Simulation summary

Crystal & Space group & Case & Functional & Remark & Result & experiment \\
\hline
RbMgInF4 & I4mm, No. 107 & - & r²SCAN & - & mean electron effective mass 0.61 m_e & - \\
KAlS2 & I-4m2, No. 119 & - & GGA-PBEsol & - & formation energy -1.25 eV/atom & - \\
MgAu2SiSe4 & Pmn2_1, No. 31 & - & r²SCAN+rVV10+SOC & - & calculated band gap 1.54 eV & - \\
CaZn2P2 & P-3m1 & - & DD-PBE0 & - & calculated band gap 1.37 eV & - \\
VMnAl2 & F-43m, No. 216 & uniaxially strained by -1% along [110] & optB86b-vdW & - & energy relative to the unstrained cell 0.654 meV/atom; uniaxial stress, positive in tension -1.607 GPa & - \\
AgNiZn2 & P4/mmm, No. 123 & - & GGA-PBEsol & - & elastic constant C13 134.6 GPa; elastic constant C33 158.5 GPa; elastic constant C44 81.15 GPa; Drude plasma energy (mean over directions) 7.209 eV; Drude plasma energy (in the basal plane) 6.635 eV; Drude plasma energy (along c) 8.240 eV & - \\
Nb2Co & I4/mcm, No. 140 & biaxially strained by -3% in the (110) plane & GGA-PBEsol & - & density of states within about 0.2 eV of the Fermi level 0.908 states/eV per atom; energy relative to the unstrained cell 24.39 meV/atom; mean in-plane stress, positive in tension -9.114 GPa & - \\
ZrNb3C4 & Pmmm, No. 47 & - & HSE & - & volume 11.4 Å³/atom & - \\
HfRu2Ga & P4/mmm, No. 123 & - & PET-OMat-S (machine-learned potential) & - & lowest optical phonon at the zone centre (negative if imaginary) 107.7 cm⁻¹ & - \\
BeZn2STe2 & P6_3mc, No. 186 & biaxially strained by +1.5% in the (11-20) plane & TASK & - & calculated smallest direct gap 1.581 eV & - \\
CoCN2 & P6_3/mmc, No. 194 & biaxially strained by -2% in the (0001) plane & PET-OMAD-S (machine-learned potential) & - & volume 8.3 Å³/atom & - \\
Ca6SeSTe4 & C2/m, No. 12 & - & GGA-PBEsol & - & calculated band gap 1.27 eV & - \\
SrMn2Sb2 & P-3m1, No. 164 & - & HISS & not the ground state; doubtful: it relaxed to a cell whose proportions differ from the given one's by over 8% & calculated band gap 0.37 eV & - \\
NiSi2 & Fm-3m, No. 225 & biaxially strained by +2.4% in the (111) plane & GGA-PBEsol & - & phonon-limited resistivity at 300 K 11.6 μΩ cm & unstrained NiSi2 (Fm-3m): resistivity = 50 μΩ cm (approximate value, silicide formed at 750 C) \\
A15 V3Au & Pm-3n, No. 223 & biaxially strained by +0.8% in the (110) plane & HSE & - & volume 14.2 Å³/atom & unstrained V3Au (Pm-3m): volume = 15.57 Å³/atom (diffraction) \\
Na2PbSnCl6 & R3, No. 146 & - & GGA-PBEsol & - & static dielectric constant 19.3 & - \\
YFI2 & P6_3/mmc, No. 194 & biaxially strained by +1.5% in the (11-20) plane & vdW-DF & without LO-TO splitting & highest zone-center phonon frequency 280 cm-1 & - \\
VCr3Se5S & P1, No. 1 & - & r²SCAN & - & formation energy -0.93 eV/atom & - \\
Sc2InYN4 & Cmmm & - & GGA-PBEsol & doubtful & mean electronic relative permittivity 10.23; long-wavelength refractive index (mean over directions) 3.199 & - \\
Be2Zn3CdSe4Te2 & P1, No. 1 & - & r²SCAN & - & static dielectric constant 9.7 & - \\
BaSrCrTaO6 & F-43m, No. 216 & - & TM & not the ground state & mean electron effective mass 0.57 m_e & - \\
CaF2 & P4_2/mnm, No. 136 & - & HSE & doubtful: it includes the strain energy of another functional's geometry & energy relative to the fluorite structure 48.82 meV/atom & - \\
RuCoNiAl3 & P4mm, No. 99 & - & rMS-RPBEl & - & calculated band gap 0.00 eV & - \\
PbSi3Ge4 & R3m, No. 160 & biaxially strained by -0.75% in the (0001) plane & PET-MAD-S 1.6 (machine-learned potential) & - & lowest optical phonon at the zone centre (negative if imaginary) 36.20 cm⁻¹ & - \\